DFT results

With revPBE, we obtain for a (0001)-oriented film of Zr (thickness ≈ 8 Å, Fe substituted for the outermost Zr) a magnetic moment per atom of 1.0 Bohr magnetons per atom.
Calculations on InAu₂BiSb₂ in #160 with DFT-PBE yield a formation energy of -0.1 eV/atom.
With DFT-PBE, we obtain for HfTiO4 in P21 (remark: doubtful: it includes the strain energy of another functional's geometry) a formation energy of -3.2 eV/atom. Experiment gives HfTiO4 (orthorhombic alpha-PbO2 type, disordered, Pbcn) a formation enthalpy of -2034 kJ/mol (powder, 298 K, oxide-melt solution calorimetry with tabulated oxide enthalpies).
With DFT-PBEsol, we obtain for the (001) surface of CuAl₄ in #87 (7.9 Å thin film) a mean NN distance of 2.613 Å, a film thickness measured between the outermost atomic centers of 6.343 Å and a minimum nearest-neighbour distance of 2.545 Å.
Calculations on a neutral missing Y atom in AgYO₂ in #194 (32-atom simulation cell) with TPSS yield a cell spin magnetic moment of 3 Bohr magnetons and a largest on-site spin moment of 0.285 Bohr magnetons.
With PBE+rVV10L, we obtain for ZnSnO₃ in #12 an electron band mass of 0.24 m0.
Calculations on the (010) surface of NaAgH₂F₄ in #12 (8.8 Å thin film) with DFT-PBEsol yield a valence band maximum below the vacuum level of 5.7 eV.
Calculations on HfWCN in #156 with DFT-PBE (remark: doubtful: it includes the strain energy of another functional's geometry) yield a formation energy of -0.6 eV/atom.
With SevenNet-l3i5+D3(BJ) (machine-learned potential), we obtain for a neutral missing As atom (next to 1 Al and 3 Ga) in GaAl₄P₃As₂ in #8 (pure-element reservoirs, 30-atom supercell) a formation energy of 2.8 eV.
Calculations on the (010) surface of AlBN2 in Cm (5.4 Å film) with HSE06@PBE yield a valence band maximum below the vacuum level of 5.9 eV.
With SevenNet-l3i5 (machine-learned potential), we obtain for a neutral native F interstitial in LaAgF₄ in #166 (pure-element reservoirs, 24-atom supercell) a formation energy of -1.7 eV.
Calculations on the (110) surface of BeZnO2 in I-42d (9.0 Å film) with DFT (LDA) (remark: doubtful: it includes the strain energy of another functional's geometry) yield a surface formation energy of 1.8 J m⁻².
Calculations on HfZrGeTiO₈ in #82 with DFT-r2SCAN yield a formation energy of -3.1 eV/atom.
Calculations on GeSi2O6 in C2 with SevenNet-l3i5 (machine-learned potential) yield a cell volume per atom of 14 Å3/atom.
Calculations on KRbSn₂O₃ in #166 with MACE-MPA-0 (machine-learned potential) yield a Voigt–Reuss–Hill shear modulus of 16.06 GPa, a modulus of elasticity (Hill average) of 38.38 GPa, an elastic modulus C11 of 66.51 GPa, an elastic modulus C12 of 17.68 GPa, an elastic modulus C13 of 3.89 GPa and an elastic modulus C33 of 27.52 GPa.
Calculations on the (101̄0) surface of δ′-NbN (10.3 Å thin film) with DFT-PBE yield a workfunction of 3.7 eV. Experiment gives NbN (phase not stated) a work function of 3.92 eV.
Calculations on Ba2N in R-3m with MACE-MPA-0 (machine-learned potential) yield a formation energy of -0.4 eV/atom.
Calculations on the (100) surface of Fe₂As in #129 (3.6 Å thin film) with DFT-PBEsol yield a magnetic moment per atom of 1.5 Bohr magnetons per atom.
Calculations on Sn₃ZnO₄ in #25 with DFT (LDA) yield a cell volume per atom of 17 Å3/atom.
With DFT-PBE, we obtain for the (101) surface of CuAl2-type Ta₂Ni (9.4 Å thin film) (remark: doubtful: it includes the strain energy of another functional's geometry) a surface formation energy of 3.0 J m⁻².
With DFT (LDA), we obtain for the (110) surface of MnAu2Al in Fm-3m (4.5 Å film) a DOS near EF (about ±0.2 eV) of 0.516 states/eV per atom, a spin polarization around the Fermi energy of -17.97 % and a largest on-site spin moment of 4.207 Bohr magnetons.
Calculations on the (112̄0) surface of CdHgZn₂S₄ in #156 (8.0 Å thin film) with vdW-DF-cx (remark: doubtful: it includes the strain energy of another functional's geometry) yield a surface formation energy of 0.5 J m⁻².
Calculations on a Ti substitutional on Sn (next to 4 S and 2 Te) in ordered SnS₁.₅Te₀.₅ in #46 (1-in-8 replacement) with PET-OMat-S (machine-learned potential) yield a substitution energy E_sub of -2.2 eV.
With DFT-PBEsol, we obtain for Mn2Fe3Ni7 in Fmmm (remark: doubtful: it relaxed to a cell whose proportions differ from the given one's by over 8%) a DOS near EF (about ±0.4 eV) of 1.134 states/eV per atom, a spin polarization around the Fermi energy of -2.84 % and a largest on-site spin moment of 2.641 Bohr magnetons.